Calculated properties

[r2SCAN+rVV10] K₂ZnSi₂O₆ (space group C222₁): formation energy = -2.61 eV per atom
[r2SCAN+rVV10] Li₂HgBi(114) surface (space group I4/mmm): work function = 3.80 eV
[DFT-r2SCAN] V₂WCr₃ (space group Cmmm): density = 9.28 g/cm³, energy above competing phases = 116 meV/atom, cohesive energy = 4.54 eV/atom, states at Fermi level = 0.67 per eV per atom
[r2SCAN+rVV10] orthorhombic LaTiO3 (space group Pnma): largest atomic moment = 0.54 μB, magnetisation = 0.00 T, size of the spin polarisation at Fermi level = 0.00 %, lead of parallel spins over the best other order = -14 meV per magnetic atom [lab value: ordered moment = 0.45 μB (for Ti, 10 K, G-type antiferromagnet, powder neutron diffraction); LaTiO3 (phase not stated): saturation moment per atom = 0.0014 μB (4.2 K, weak ferromagnet)]
[HSE06, on the structure from r2SCAN+U, of the electrons alone, at long wavelengths] Bi₂MgMnO₆ (space group R3): birefringence = 0.063, refractive index = 2.455
[anisotropic Eliashberg theory in r2SCAN] lanthanum platinum borocarbide (space group I4/mmm): superconducting temperature by anisotropic Eliashberg theory in r2SCAN = 12.1 K [lab value: superconducting temperature = 10.5 K]
[DFT-r2SCAN] FePd₂Pt₅ (space group I4/mmm): net magnetic moment = 0.74 μB per atom
[DFT-r2SCAN] NaZr3Te6 (space group P-3m1): volume = 30.7 Å³ per atom
[DFT-r2SCAN] orthorhombic MnCoSi (space group Pnma): largest atomic moment = 3.37 μB, magnetisation = 1.28 T, size of the spin polarisation at Fermi level = 5 %, lead of parallel spins over the best other order = 78 meV per magnetic atom [lab value: ordered moment = 3 μB (TiNiSi type, for Mn, approximate)]
[DFT-r2SCAN] Sc₅As₄S(105) surface (space group Immm): work function = 3.79 eV
[DFT-r2SCAN] BaNb₇O₉ (space group P4/mmm): volume = 12.9 Å³ per atom [lab value: volume = 12.86 Å³/atom (diffraction)]
[DFT-r2SCAN] La₂Pd₄Cu₃(110) surface (space group Cmce): work function = 3.30 eV
[r2SCAN+rVV10] Na2PtS2 (space group Cmc21): mean linear thermal expansion at 300 K in the full quasi-harmonic approximation by r2SCAN = 23.2 10⁻⁶/K, share of the positive part of the expansion at 300 K that modes with a negative Grüneisen parameter cancel, by r2SCAN = 0.00 %, lowest thermal expansion in any direction at 300 K by r2SCAN = 5.8 10⁻⁶/K, highest thermal expansion in any direction at 300 K by r2SCAN = 29.4 10⁻⁶/K
[DFT-r2SCAN] BiZrO₄ (space group P2/c): bulk modulus = 142 GPa
[r2SCAN0] spinel cadmium aluminum oxide (space group Fd-3m): formation energy = -2.75 eV per atom [lab value: formation enthalpy = -1917 kJ/mol (298 K, Kubaschewski's thermochemical tables)]
[r2SCAN+rVV10] CdSbSe2Cl (space group Pnma), (101) surface: surface energy = 0.30 J/m²
[r2SCAN+rVV10] GaGe₂Bi (space group I-42d): volume = 27.1 Å³ per atom
[anisotropic Eliashberg theory in r2SCAN] LiSc₃Ru₂ (space group P-3m1), spin-orbit: if heavy: superconducting temperature by anisotropic Eliashberg theory in r2SCAN, with any correction for spin-orbit coupling = 0.0 K
[DFT-r2SCAN] Rh₃In (space group P6₃/mmc): volume = 15.1 Å³ per atom
[AMSET without the carriers' screening of phonons (r2SCAN's bands fitted to HSE06's, with spin-orbit coupling)] silver metagermanate (space group P2₁2₁2₁): mobility of holes at 600 K by AMSET = 1 cm²/(V s), peak power factor with holes at 600 K by AMSET = 1.2 μW/(cm K²), Seebeck coefficient with 10¹⁹ holes per cm³ at 600 K by AMSET = 502 μV/K, peak figure of merit with holes at 600 K for an assumed lattice = 0.07, mobility of holes at 600 K by AMSET along the second-best axis = 1 cm²/(V s), rate at which polar phonons scatter holes in the pure crystal at 600 K = 544.9 per ps
[r2SCAN, from the elastic constants] Ba3Al3NbSi2O14 (space group P321): longitudinal sound speed of a polycrystal = 6.24 km/s, shear sound speed of a polycrystal = 3.45 km/s, Debye temperature from the elastic constants = 474 K
[DFT-r2SCAN] YIr3 (space group R-3m), (10-11) surface: work function = 3.40 eV
[r2SCAN+rVV10] CsHg3Bi (space group I4mm), (114) surface: surface energy = 0.38 J/m²
[DD-r2SCANH with spin-orbit coupling] SrBi₂O₆ (space group P-31m): excess of the least direct gap over the band gap by DD-r2SCANH = 0.11 eV
[DFT-HSE06] InGaSeS₂ (space group Cc): calculated least direct gap = 2.36 eV, density = 4.23 g/cm³, energy above competing phases = 34 meV/atom
[r2SCAN+rVV10] FeAl2Se4 (space group P-3m1): volume = 23.2 Å³ per atom
[DFT-r2SCAN] La₄In₂O(001) surface (space group I4/mmm): work function = 2.65 eV
[DFT-r2SCAN] pseudobrookite Ga₂TiO₅(043) surface: surface energy = 1.00 J/m²
[DFT-r2SCAN] In₈SbAs₇ (space group F-43m), temperature: 300, grain: 2: share of the heat-carrying phonons' scattering that is by four-phonon collisions at 300 K by the Boltzmann equation in r2SCAN = 17.0 %, free path beyond which half of the heat is carried at 300 K by the Boltzmann equation in r2SCAN = 335.7 nm
[perturbation theory (r2SCAN)] Bi3W2SbO12 (space group P1): electronic permittivity, as AMSET was given it = 5.6
[DFT-r2SCAN] GeSi7 (space group P-43m): bulk modulus = 94 GPa
[DFT-r2SCAN] Mn₅O₈ (space group C2/m): largest atomic moment = 3.97 μB, magnetisation = 0.00 T, lead of parallel spins over the best other order = -42 meV per magnetic atom [lab value: ordered moment = 3.8 μB (for Mn, give or take 0.2, the largest of three sites, at 9 K, by neutron diffraction, on a powder)]